Simulation summary

At the DFT-r2SCAN level, Ge2SiN4 (Cc) (-1% uniaxial strain along [010]) (remark: without LO-TO splitting) shows a highest-frequency Γ mode without LO–TO splitting of 912 cm^-1.
Experiment gives AuZn (Pm-3m) a volume of 15.48 Å³/atom (diffraction). According to vdW-DF-cx, B2 AuZn has an average volume per atom of 15.1 Å^3/atom.
At the DFT-PBE level, Ga3N2As (I-4m2, no. 119) (-1.5% (100) biaxial strain) shows a lattice parameter c of 14.53 Å, a ρ_calc of 5.819 g/cm^3, an average nearest-neighbor distance ⟨d_NN⟩ of 2.079 Å, a shortest Ga–X distance (X in the first shell) of 2.003 Å, a longest Ga–neighbour distance in the first coordination sphere of 2.049 Å and a strain perpendicular to the (100) plane of 1.178 %.
According to r2SCAN+D3(BJ), Hg3Bi2S2Cl8 (C2/m) has an electron effective mass m* of 1.43 m₀.
When unstrained LiAsF6 (R-3) is measured, the highest zone-centre phonon is 712 cm⁻¹ (powder, infrared absorption). According to DFT-PBEsol, LiAsF6 (R-3) (on the lattice of LiPF6) (remark: without LO-TO splitting) has a highest-frequency Γ mode without LO–TO splitting of 674 cm^-1.
According to WC, an atomically thin sheet of Ta2PdS6 has an average DOS within approximately ±0.2 eV of the Fermi level of 0.159 states/eV per atom.
According to DFT-PBE, Ti2CN (R-3m, no. 166) (cell parameters taken from Hf2CN) has an average nearest-neighbor distance ⟨d_NN⟩ of 2.295 Å and an average of the 6 shortest interatomic distances from the Ti site of 2.304 Å.
At the PET-OMat-S (machine-learned potential) level, ordered Ga0.4Al0.6Sb (Cm, no. 8) (ε_biax = -4.5% in the (001) plane, all other strains zero) shows an E_strained − E_unstrained of 47.82 meV atom⁻¹ and a ⟨σ_∥⟩ (tension positive) of -6.184 GPa.